First-principles data

Cu<sub>12</sub>IrO<sub>4</sub>(PO<sub>4</sub>)<sub>3</sub> (P1, no. 1)
functional: DFT (r2SCAN)
bulk modulus: 82 GPa

Tb<sub>2</sub>PdAg (P4/mmm, no. 123)
functional: DFT (r2SCAN)
bulk modulus: 84 GPa

Lu<sub>7</sub>Y<sub>8</sub>RuO<sub>16</sub>(O<sub>2</sub>)<sub>8</sub> (Cm, no. 8)
functional: DFT (r2SCAN)
bulk modulus: 165 GPa

bismuth copper selenium oxide (P4/nmm, no. 129)
functional: DFT (r2SCAN)
bulk modulus: 86 GPa
experimental value: bulk modulus = 83 GPa (powder, synchrotron XRD in diamond anvil cell)

PdRh<sub>2</sub>Te<sub>6</sub> (C2/m, no. 12)
functional: r²SCAN+rVV10
bulk modulus: 81 GPa

cubic aluminium trifluoride
functional: DFT (r2SCAN)
bulk modulus: 136 GPa
experimental value: AlF3 (R-3c): bulk modulus = 53.06 GPa (powder, 295 K, diamond-anvil X-ray diffraction)

Sr<sub>3</sub>Lu<sub>4</sub>O<sub>9</sub> (R-3, no. 148)
functional: r²SCAN+rVV10
bulk modulus: 130 GPa

NaSr<sub>4</sub>B<sub>3</sub>N<sub>6</sub> (Im-3m, no. 229)
functional: DFT (r2SCAN)
bulk modulus: 79 GPa

TaSn (P213)
functional: DFT (r2SCAN)
bulk modulus: 155 GPa

NbPdTe<sub>5</sub> (Pnma, no. 62)
functional: r²SCAN+rVV10
bulk modulus: 36 GPa

zirconium(IV) molybdate (C2/c, no. 15)
functional: DFT (r2SCAN)
bulk modulus: 103 GPa
experimental value: ZrMo2O8 (ε): bulk modulus = 74 GPa

LiMn<sub>2</sub>Ni<sub>9</sub> (P4/mmm, no. 123)
functional: DFT (r2SCAN)
bulk modulus: 173 GPa

La<sub>7</sub>Ni<sub>3</sub> (P6<sub>3</sub>mc, no. 186)
functional: DFT (r2SCAN)
bulk modulus: 42 GPa

Na<sub>5</sub>ICl<sub>4</sub> (R-3m, no. 166)
functional: DFT (r2SCAN)
bulk modulus: 25 GPa

Mn4Fe2Ga3 (C2/m)
functional: DFT (r2SCAN)
bulk modulus: 110 GPa

La<sub>5</sub>Pb<sub>2</sub>Sn<sub>2</sub> (Cmce, no. 64)
functional: r²SCAN+rVV10
bulk modulus: 53 GPa